DFT results

* ZnMoF6 (R-3): DFT (r2SCAN) largest single-site spin moment (m_max) 1.714 Bohr magnetons
* NiWO4 (P2/c), spins up-down-up-down: DFT (PBEsol) largest single-site spin moment (m_max) 1.451 Bohr magnetons, energy measured from the state obtained with initially parallel spins -17.45 meV per Ni atom; vs measured: NiWO4 (P2/c): ordered moment 2.25 μB (single crystal, for Ni, single-crystal neutron diffraction)
* TaSm6O12 (R-3): TM largest single-site spin moment (m_max) 4.826 Bohr magnetons
* MoNiO4 (Cmcm), 90° spin spiral: hybrid DFT (HSE06) largest single-site spin moment (m_max) 1.709 Bohr magnetons, energy measured from the state obtained with initially parallel spins -4.168 meV per Ni atom; vs measured: MoNiO4 (C2/m): ordered moment 1.62 μB (for Ni, 1.5 K, neutron powder diffraction)